{"compound": "Al6TeO12", "space_group": "R-3", "system": "Be on Al's site", "method": "the study of a defect (r²SCAN, against HSE06's band edges, with one trapped carrier's self-interaction removed)", "dopant's formation energy in mid-gap [eV]": 1.56}
{"compound": "Li₂TiSnO₁₀As₂", "space_group": "P2₁/m", "method": "DFT-HSE06", "calculated band gap [eV]": 4.74}
{"compound": "α-NaAlO2", "space_group": "R-3m", "method": "DFT-r2SCAN", "calculated least direct gap [eV]": 5.98}
{"compound": "Rh2O3(II)-type Ga₂O₃", "method": "DFT-r2SCAN", "shear modulus [GPa]": 108, "Young's modulus [GPa]": 281, "expt.": "Ga2O3 (C2/m): Young's modulus = 209.3 GPa (single crystal, resonant ultrasound spectroscopy); Ga2O3 (β, C2/m): shear modulus = 88 GPa (Voigt average from measured single-crystal stiffnesses)"}
{"compound": "CuGa2AsS2", "space_group": "I-4m2", "method": "DFT-r2SCAN", "volume [Å³ per atom]": 19.9}
{"compound": "RbSc3Zr4B12O2", "space_group": "P-6m2", "method": "DFT-r2SCAN", "density [g/cm³]": 5.12, "energy above competing phases [meV/atom]": 111, "cohesive energy [eV/atom]": 6.52, "states at Fermi level [per eV per atom]": 0.20}
{"compound": "RbLaSiO4", "space_group": "Pnma", "method": "DFT-r2SCAN", "magnetic moment [μB per atom]": 0.00}
{"compound": "Ti₅Sr₄O₁₄", "space_group": "C2/m", "method": "r²SCAN+U", "magnetic moment [μB per atom]": 0.00}
{"compound": "LiBaGa2AlN4", "space_group": "I4/m", "method": "r²SCAN+rVV10", "volume [Å³ per atom]": 12.5}
{"compound": "W₃Ba₄S₇", "space_group": "Fm-3m", "method": "r²SCANh", "magnetic moment [μB per atom]": 0.00}
{"compound": "HfGe₄O₁₀", "space_group": "Pbcn", "method": "G₀W₀@r²SCAN (with r²SCAN's spin-orbit coupling added)", "calculated least direct gap by G0W0 with spin-orbit coupling [eV]": 4.80, "calculated excess of the least direct gap over the band gap by G0W0 with spin-orbit coupling [eV]": 0.00}
{"compound": "BeSi₁₂N₁₆", "space_group": "P1", "method": "DFT-r2SCAN", "volume [Å³ per atom]": 10.1}
{"compound": "ZnMg₂O₃", "space_group": "Cmc2₁", "method": "DFT-HSE06", "calculated band gap [eV]": 4.34}
{"compound": "Nb₂Mg₂C", "space_group": "P-3m1", "method": "DFT-r2SCAN", "bulk modulus [GPa]": 98}
{"compound": "Sn₂AsTe", "space_group": "P2/m", "method": "r²SCAN+rVV10", "formation energy [eV per atom]": -0.12}
{"compound": "Er2UPt9", "space_group": "P4/mmm", "method": "DFT-r2SCAN", "remark": "4f moments left out; the magnetic order is undecided", "largest atomic moment [μB]": 1.56, "magnetisation [T]": 0.00, "size of the spin polarisation at Fermi level [%]": 0.00, "lead of parallel spins over the best other order [meV per magnetic atom]": 0.0}